Computed values

compound & symmetry & system & measured & functional & bulk modulus B [GPa] \\
\hline
In2GaAl3P6 & Cm & - & - & MACE-MPA-0 (machine-learned potential) & 85 \\
ZnCdMgS3 & P3m1 & - & - & DFT-PBEsol & 64 \\
cubic BaTiO3 & Pm-3m & at 4 GPa, started as Imma & BaTiO3 (cubic perovskite, Pm-3m) at ambient pressure: bulk modulus 200 GPa & DFT-PBEsol & 198 \\
Al4ZnNiMn2 & Pmmm & - & - & SevenNet-0 (machine-learned potential) & 128 \\
NaCl-type YTe & - & - & bulk modulus 67 GPa (powder, high-pressure energy-dispersive XRD) & DFT-PBE & 62 \\
Y2CrCoO6 & P-6m2 & - & - & MACE-MPA-0 (machine-learned potential) & 152 \\
Li6SnWS8 & P-42m & on the lattice of Li6GeWS8 & - & DFT-PBE & 10 \\
LiScO2 & P41212 & - & - & MACE-MPA-0 (machine-learned potential) & 53 \\
Mo & Im-3m & - & bulk modulus 264 GPa (bcc) & DFT-PBE & 260 \\
ZrOS & P213 & - & - & DFT-PBEsol & 144 \\
SrCsBr3 & Pm-3m & lattice parameters set to CsCaBr3 values & - & DFT-PBEsol & 35 \\
ordered In0.5Ga0.25Al0.25Sb & Pmm2 & - & - & DFT-PBE & 41 \\
Al5InP6 & Cm & - & - & PET-OMAD-S (machine-learned potential) & 79 \\
ordered In0.5Ga0.5N & P3m1 & - & - & DFT-PBEsol & 153 \\
ordered Hf0.6Zr0.4N & R-3m & - & - & MACE-MPA-0 (machine-learned potential) & 264 \\
InGa5P4As2 & Cm & - & - & PET-OMat-S (machine-learned potential) & 66 \\